Simulation summary

ReWO6 [P4cc, tetragonal], at 2.5 GPa
functional: PET-OMAD-S (machine-learned potential)
cell volume per atom: 13.3 Å^3/atom

AlScTe3 [P3m1, trigonal]
functional: HSE06 hybrid DFT
computed energy band gap: 0.82 eV

Au (gold) [Im-3m, cubic]
functional: DFT (PBEsol)
cell volume per atom: 17.3 Å^3/atom
experiment: Au (Fm-3m): volume = 16.88 Å³/atom (293 K, diffraction)

SnRhHf [P-62m, hexagonal]
functional: DFT (PBEsol)
cell volume per atom: 18.5 Å^3/atom

Ti2SnPb3O9 [P-3m1, trigonal]
functional: SevenNet-l3i5 (machine-learned potential)
G_VRH: 73.77 GPa
VRH Young's modulus: 183.9 GPa
c11: 238.8 GPa
c12: 85.56 GPa
c13: 65.11 GPa
c33: 191.0 GPa

HfTe2 (hafnium ditelluride) [P-3m1, trigonal], -1.2% uniaxial strain along [0001]
functional: rev-vdW-DF2
remark: without LO-TO splitting
highest-frequency Γ mode without LO–TO splitting: 171 cm^-1

La2RuAlO6 [I4/m], +1% biaxial strain in the (001) plane
functional: SevenNet-0 (machine-learned potential)
strain energy: 1.604 meV per atom
avg. in-plane stress (+ = tension): 1.999 GPa

Ni2B (dinickel boride) [I4/mcm, tetragonal]
functional: r2SCAN meta-GGA
electronic density of states near the Fermi level (within about 0.2 eV): 0.557 states/eV per atom

MnNbP [Pnma, orthorhombic], -1% uniaxial strain along [010]
functional: MACE-MPA-0 (machine-learned potential)
cell volume per atom: 13.2 Å^3/atom

ordered InSe0.75S0.25 [P3m1, trigonal]
functional: PET-OMAD-S+D3(BJ) (machine-learned potential)
cell volume per atom: 26.8 Å^3/atom

CsKHCl [P4mm], -1.2% uniaxial strain along [001]
functional: DFT-LDA
direction-averaged hole mass m_h (harmonic mean): 1.015 m₀

ordered CsCuCl1.5Br1.5 [Cm, monoclinic], +1.6% uniaxial strain along [010]
functional: DFT-LDA
maximum spin magnetic moment on a single atom: 0.000 μB